Simulation summary

With PET-OMat-S (machine-learned potential), we obtain for YbTlSSe [R3m] (remark: doubtful: it relaxed to a cell whose proportions differ from the given one's by over 8%; without LO-TO splitting) a highest-frequency Γ mode without LO–TO splitting of 224 cm⁻¹.

Calculations on TiSn3S8 [R-3m] with r²SCAN yield an a-axis length of 7.373 Å and a lattice parameter c of 17.48 Å.

With GGA-PBEsol, we obtain for Si6GeC2Sn3 [Cm] a heat of formation of 0.3 eV atom⁻¹.

Calculations on the (11-20) surface of Sr2H3I [P-3m1] (8.5 Å film) with r²SCAN yield a VBM depth below vacuum of 4.1 eV.

With PET-MAD-S 1.6 (machine-learned potential), we obtain for the (11-20) AuGaAl surface [R-3m] (4.3 Å film) a surface energy γ of 1.1 J m⁻².

With PET-OMat-S (machine-learned potential), we obtain for the (100) Ni$_2$InSb surface [Pmn2$_1$] (5.7 Å film) a surface energy γ of 1.0 J m⁻².

Calculations on a neutral Zr vacancy (site 2 of 2) in HfZr2TiN4 [R3m] (32-atom cell) with GGA-PBEsol yield a mean radial shift ⟨Δr⟩ of the defect's first neighbours (negative if inward) of 0.068 Å and a largest displacement magnitude among host-lattice atoms of 0.085 Å.

Calculations on Si$_2$CGe [P3m1] with GGA-PBEsol yield a density of states N(E) averaged over approximately E$_F$ ± 0.4 eV of 0.243 states/eV per atom.

Calculations on HfTiSn$_2$S$_5$Se$_3$ [Pm] with r2SCAN+rVV10 (remark: doubtful: it includes the strain energy of another functional's geometry) yield a heat of formation of -1.0 eV atom⁻¹.

In experiments on AuSn4 (Ccce), a = 6.547, b = 11.757, c = 6.496 Å (X-ray diffraction, on the paper's own axes). In experiments on AuSn4 (Aea2), the density is 8.931 g/cm³ (297.8 K, specific gravity of alloy at this composition). With GGA-PBE, we obtain for η-AuSn$_4$ [Ccce] an a-axis length of 6.597 Å, a lattice parameter b of 11.97 Å, a lattice parameter c of 6.643 Å, a mass density of 8.505 g/cm3, an average nearest-neighbor distance of 2.910 Å and a shortest interatomic distance d$_{min}$ of 2.910 Å.

Calculations on the (11-20) TiMoC$_2$ surface [R-3m] (4.5 Å film) with GGA-PBEsol yield a theoretical band gap of 0.0 eV.

Calculations on a sheet of SnPbSe2 with LDA (remark: doubtful) yield a VBM depth below vacuum of 4.0 eV.